First-principles data

At the DFT-PBEsol level, FeAlO4 (No. 14) (remark: not the ground state) shows a density of states within about 0.4 eV of the Fermi energy of 0.324 states/eV per atom, a spin polarization near EF of -14.27 %, a shear modulus (VRH average) of 115.8 GPa, an aggregate Young's modulus Y (VRH) of 296.3 GPa, a maximum atom-resolved spin moment of 2.011 μ_B and a Poisson's ratio from the Hill-averaged bulk and shear moduli of 0.279.
According to PET-OMAD-S (machine-learned potential), In3GaAl2Sb6 (No. 25) has a formation energy per atom of -0.09 eV atom⁻¹.
At the r2SCAN+D4 level, AgInGa4TeS3Se4 (Cm) shows a formation energy per atom of -0.65 eV atom⁻¹.
At the rev-vdW-DF2 level, Ta3In (No. 123) (-1.2% biaxial strain parallel to (100)) shows an average volume per atom of 18.6 Å3/atom.
According to HISS, GaAlTeSSe (No. 1) has a calculated band-gap energy of 2.05 eV.
According to r2SCANh, CuGaTeSe (No. 9) (remark: doubtful: it includes the strain energy of another functional's geometry) has a mixing enthalpy with respect to I-42d CuGaSe2 and I-42d CuGaTe2 of 14.53 meV per atom.
At the PBE0 level, CsCl-type KH (+1.2% biaxial strain parallel to (001)) shows an average volume per atom of 20.0 Å3/atom. In the lab, unstrained KH (Fm-3m) shows a volume of 23.15 Å³/atom (diffraction).
At the DFT (r2SCAN) level, Rb2Li2ZrTe4 (No. 21) shows a lattice parameter a of 6.675 Å, a cell parameter along the b axis of 14.78 Å, a lattice parameter c of 6.658 Å, a ρ of 3.975 g/cm³, an average nearest-neighbor distance of 3.017 Å and a mean nearest-neighbour (NN) distance of rubidium for a coordination number of 18 of 4.272 Å.